First-principles data

With PBEsol, we obtain for Co2Si2Ge (#164) an average volume per atom of 12 Å^3/atom.
With r2SCAN, we obtain for Cu2InGaS4 (#82) an average volume per atom of 22 Å^3/atom.
With HISS, we obtain for MoPt2Au2 (P-3m1) (-1% uniaxial strain along [1-100]) an average volume per atom of 16 Å^3/atom.
Calculations on Mo8SiGe3 (#89) with HSE06 yield an average volume per atom of 15 Å^3/atom.
Calculations on AgAl (#38) with HSE06 yield an average volume per atom of 18 Å^3/atom. Measurements on AgAl (R-3m) find a volume of 17.18 Å³/atom (diffraction).
Calculations on MgIn2P2 (R-3m) with r2SCAN yield an average volume per atom of 23 Å^3/atom.
With N12, we obtain for TaPd2 (#139) an average volume per atom of 16 Å^3/atom. In experiments on TaPd2 (Immm), the volume is 15.36 Å³/atom (diffraction).
With r2SCAN, we obtain for LaIr3Pt2 (P6/mmm) an average volume per atom of 18 Å^3/atom.
Calculations on GaAl2As3 (#156) (+1.6% biaxial strain in the (11-20) plane) with PBEsol yield an average volume per atom of 24 Å^3/atom.
With PBEsol, we obtain for ditantalum pentoxide (Ta2O5) (#65) (+2% biaxial strain in the (001) plane) an average volume per atom of 14 Å^3/atom. Experiment gives unstrained Ta2O5 (Pmmm) a volume of 12.73 Å³/atom (diffraction).
Calculations on WZr4TiN6 (#99) with PET-OMat-S (machine-learned potential) yield an average volume per atom of 11 Å^3/atom.
Calculations on In3GaAs2Sb2 (#12) with PET-OMat-S (machine-learned potential) yield an average volume per atom of 25 Å^3/atom.
With PET-OMat-S (machine-learned potential), we obtain for Rh4NiRuAl6 (#139) an average volume per atom of 13 Å^3/atom.
Calculations on La2Hf2O5Se2 (#139) with MACE-MPA-0 (machine-learned potential) yield an average volume per atom of 19 Å^3/atom.
With OFR2, we obtain for MnAu2Ga (#225) an average volume per atom of 16 Å^3/atom.
Calculations on Zn2AlGa3O8 (#166) with LDA yield an average volume per atom of 10 Å^3/atom.